DFT-r2SCAN predicts that Pd3B [Pnma] has a mean atomic volume of 12.7 Å^3/atom. Measurements on Pd3B (Pnma) find a volume of 12.49 Å³/atom (diffraction).
DFT-PBEsol gives Li2Mo3Ir15 [Cmcm] a mean atomic volume of 13.9 Å^3/atom.
DFT-PBEsol predicts that LuPt2Si [P63/mmc] has a mean atomic volume of 17.1 Å^3/atom.
r2SCAN+rVV10 predicts that zirconium oxysulfide [Pnma] has a mean atomic volume of 16.8 Å^3/atom. In experiments on ZrOS (P213), the volume is 15.40 Å³/atom (diffraction).
DFT-r2SCAN gives Na2Pd3O4 [Immm] a mean atomic volume of 12.2 Å^3/atom.
DFT-r2SCAN gives Pd9In2Sn [P4/mmm] a mean atomic volume of 16.0 Å^3/atom.
DFT-r2SCAN predicts that Nb7B6C3 [Cmmm] has a mean atomic volume of 10.6 Å^3/atom. Experimentally, it has a volume of 10.53 Å³/atom (diffraction).
DFT-r2SCAN gives Li2ZnSe2 [P2/m] a mean atomic volume of 19.1 Å^3/atom.